Simulation summary

With PET-OMat-S (machine-learned potential), we obtain for FeCo2Ni (R3m) a C44 of 59.93 GPa and a Voigt-Reuss-Hill Poisson ratio ν$_{VRH}$ of 0.311.

Calculations on a neutral Mo vacancy (site 1 of 2) in VMo$_2$TaS$_8$ (Pmm2, orthorhombic) (periodic cell with 24 atoms) with r²SCAN+D3(BJ) yield an average nearest-neighbor outward relaxation at the defect site of -0.080 Å and a largest displacement magnitude among host-lattice atoms of 0.520 Å.

With BEEF-vdW, we obtain for a thin (11$\bar{2}$0)-oriented layer of MgSn$_2$As$_2$ (≈8-Å-thick layer with the outermost Sn substituted by Pb, indices in the ordered crystal's lattice basis) (remark: doubtful: the gap is so narrow that the bands may be crossed or inverted) a theoretical E$_g$ (direct) of 0.136 eV.

Calculations on a neutral native Al interstitial in GaAl$_6$P$_2$As$_5$ (Imm2, orthorhombic) (28-atom supercell, elemental reference states) with DFT (LDA) (remark: doubtful: it includes the strain energy of another functional's geometry) yield a defect formation enthalpy ΔH$_f$ of 2.66 eV.

Calculations on Mo substituting for Au in Au3Cu (Pm-3m) (1 in 24) with PET-OMat-S (machine-learned potential) yield a ΔE$_{sub}$ of 1.63 eV.

With DFT-r2SCAN, we obtain for a neutral Si vacancy in BaSi$_2$ (barium disilicide) (P4$_3$32, cubic) (periodic cell with 24 atoms) an average nearest-neighbor outward relaxation at the defect site of 0.107 Å and a largest displacement magnitude among host-lattice atoms of 0.514 Å.

Calculations on Zr$_3$Ti$_3$Ta$_2$N$_2$ (Fmmm, orthorhombic) with r²SCAN+SOC yield a DOS within ~0.4 eV of E$_F$ of 0.726 states/eV per atom.

Calculations on a (11$\bar{2}$0)-oriented RbCaCO$_3$F surface (P$\bar{6}$m2, hexagonal) (film thickness 7.7 Å) with DFT-HSE06 yield an ionization energy of 6.62 eV.

Calculations on a (001)-oriented LaPd$_2$Au surface (Pmma, orthorhombic) (film thickness 6.8 Å) with MACE-MPA-0 (machine-learned potential) yield a specific surface energy of 0.80 J/m^2.

With PBE0-1/3, we obtain for perovskite YTiO3 (Pnma) (remark: doubtful: differences from other cells or methods may come from unequal k-meshes, smearings or other settings) a highest spin magnetic moment among all atomic sites of 0.747 μB. Experimentally, YTiO3 (Pnma) has an ordered moment of 0.753 μB (for Ti, the component along the 7.6 Å axis, at 2 K, by neutron diffraction, on a powder).

Calculations on Ge$_4$SeTe$_2$S (Cm, monoclinic) with rVV10 yield a mixing enthalpy with respect to Pm Ge$_4$SeTe$_3$ and Pm Ge$_4$SeS$_3$ of 16.33 meV/atom.

Calculations on Mg8Zn2S8TeSe (Cm) with DFT-PBEsol yield an atomic volume of 23.1 Å3/atom.